## FePb₂TaO₆ (#225)
DFT (r2SCAN) results
remark: not the ground state
total magnetic moment per atom: 0.5 μB/atom

## YGaAl₂N₄ (#8)
r2SCAN+rVV10 results
hole effective mass (harmonic mean over directions): 1.659 m0

## TiV₂NbO₈ (#47), P = 5 GPa
DFT (PBEsol) results
DOS within ~0.4 eV of EF: 0.465 states/eV per atom
spin polarization near the Fermi level: 78.35 %
largest on-site spin moment: 1.072 μB

## TiGeSi (#22), -1% [001] uniaxial strain
DFT (PBE) results
atomic volume: 15 A^3/atom

## ZnSiN₂ (#160)
MACE-MPA-0 (machine-learned potential) results
second-order elastic constant C44: 68.50 GPa
Voigt-Reuss-Hill Poisson ratio ν_VRH: 0.274
longitudinal sound speed in the polycrystalline material: 7.746 km/s
vt (polycrystal): 4.322 km/s
Debye temperature from elastic constants: 646.9 K

## PrGdS3 (Cmcm)
PBE+U results
heat of formation: -2.3 eV per atom

## half-Heusler ScPdSb (#216)
hybrid DFT (HSE06) results
computed band gap: 0.5 eV
measured: band gap = 0.23 eV

## Ag₂HOI (#62)
DFT (PBEsol) results
lowest zone-center optical phonon frequency (negative if imaginary): -34.25 cm-1